Calculated properties

Crystal	Space group	Case	expt.	Theory	Remark	Result
PdRuGeSi	Pmn2_1	-	-	SevenNet-l3i5 (machine-learned potential)	without LO-TO splitting	highest-frequency Γ mode without LO–TO splitting 362 1/cm
intermetallic Pt4NiGa	Cmmm	-	-	OFR2	-	net magnetization 0.19 Bohr magnetons per atom
titanium aluminum carbide Ti3AlC	C2/m	-	-	DFT (LDA)	-	D(E) averaged from about 0.4 eV below to about 0.4 eV above EF 0.695 states/eV per atom
scandium copper silicide ScCu2Si2	I4/mmm	-	-	SG4	-	D(E) averaged from about 0.4 eV below to about 0.4 eV above EF 0.247 states/eV per atom
cesium rubidium iridium oxide CsRb2IrO4	I-4m2	neutral O self-interstitial (O_i), 32-atom cell, from the pure elements	-	vdW-DF-C09	doubtful: it includes the strain energy of another functional's geometry	E_form -0.85 eV
tungsten ruthenium nickel silicide WRuNiSi3	R3m	(11-20)-oriented surface, 3.9 Å film	-	r2SCAN+rVV10	-	D(E) averaged from about 0.2 eV below to about 0.2 eV above EF 0.619 states/eV per atom
intermetallic Mg2NiGa8	Cmmm	Pb substituting for Ga (Pb_Ga) (site 2 of 3), 1 in 24	-	DFT (r2SCAN)	-	a 5.950 angstrom; b lattice parameter 5.854 angstrom; c 10.94 angstrom; average distance from the dopant site to its 12 nearest neighbors 3.063 angstrom; ΔV_atom/V_atom 3.184 %
intermetallic Y2Pt9Ag	P4/mmm	neutral Y on the Pt site (Y_Pt) (site 4 of 4), 24-atom cell, from the pure elements	-	DFT-PBEsol	-	E_form -1.90 eV
palladium gold telluride Pd5Au2Te	C2/m	Ag substituting for Pd (Ag_Pd) (next to 8 Pd and 4 Te), 1 in 20	-	DFT (r2SCAN)	-	D(E) averaged from about 0.4 eV below to about 0.4 eV above EF 0.543 states/eV per atom
intermetallic NiAl2	-	film with its surfaces parallel to the (100) planes, about 8 Å thick ({100} on the underlying tetragonal axes), with In for the outermost Al	-	HLE17	doubtful	D(E) averaged from about 0.2 eV below to about 0.2 eV above EF 0.369 states/eV per atom
triclinic copper(II) tungstate	-	-	ordered moment = 0.67 μB (triclinic cuproscheelite, for Cu)	HISS	not the ground state	largest atomic spin magnetic moment 0.811 μ_B
tantalum niobium indium carbide TaNbInC	P-6m2	(11-20)-oriented surface, 4.7 Å film	-	hybrid DFT (HSE06)	-	D(E) averaged from about 0.2 eV below to about 0.2 eV above EF 0.365 states/eV per atom
TiTaIn2	P4/mmm	(110) surface, 6.2 Å film	-	SevenNet-0 (machine-learned potential)	-	surface energy 1.23 J m-2
gallium aluminum oxide Ga2Al3O8	C2/m	N substituting for O (N_O) (site 1 of 3), 1 in 16	-	hybrid DFT (HSE06)	doubtful: this method may have relaxed the cell to another structure than the given one	D(E) averaged from about 0.4 eV below to about 0.4 eV above EF 0.090 states/eV per atom
SnGe2SiTe2S6	P1	-	-	MACE-MPA-0+D3(BJ) (machine-learned potential)	-	transverse acoustic velocity vT in polycrystalline form 1.943 km/s; Debye temperature from elastic wave velocities 216.7 K
calcium iridium oxide Ca4IrO6	R-3c	Cr substituting for Ir (Cr_Ir), 1 in 4	-	DFT (r2SCAN)	-	a 9.305 angstrom; c 11.13 angstrom; average distance from the dopant site to its 6 nearest neighbors 1.999 angstrom; ΔV_atom/V_atom -0.436 %